{"formula": "CoSnSb2", "sg": "R3m", "xc": "PET-OMat-S (machine-learned potential)", "cell volume per atom [A^3/atom]": 28.8}
{"formula": "HfZrSnSe6", "sg": "P3m1", "xc": "PBE+D3(BJ)", "cell volume per atom [A^3/atom]": 24.8}
{"formula": "TiSnO4", "sg": "Pnc2", "case": "uniaxially strained by -0.8% along [010]", "xc": "rigid-ion Morse (force field)", "cell volume per atom [A^3/atom]": 11.1}
{"formula": "C15 ScAl2", "sg": "Fd-3m", "xc": "DFT-LDA", "cell volume per atom [A^3/atom]": 17.0}
{"formula": "ordered Ga0.875Al0.125P", "sg": "P3m1", "xc": "DFT (r2SCAN)", "cell volume per atom [A^3/atom]": 20.6}
{"formula": "Ag2GaAlS4", "sg": "Ama2", "xc": "r2SCAN+rVV10", "cell volume per atom [A^3/atom]": 21.2}
{"formula": "SiC", "sg": "P3m1", "case": "+2.4% equibiaxial strain in (10-10)", "experimental value": "unstrained SiC (R3m): volume 10.36 Å³/atom (diffraction)", "xc": "EDIP (force field)", "cell volume per atom [A^3/atom]": 10.7}
{"formula": "LaIrSi3", "sg": "I4mm", "case": "-1.5% equibiaxial strain in (110)", "experimental value": "unstrained LaIrSi3 (I4mm): volume 18.04 Å³/atom (diffraction)", "xc": "MACE-MPA-0 (machine-learned potential)", "cell volume per atom [A^3/atom]": 18.1}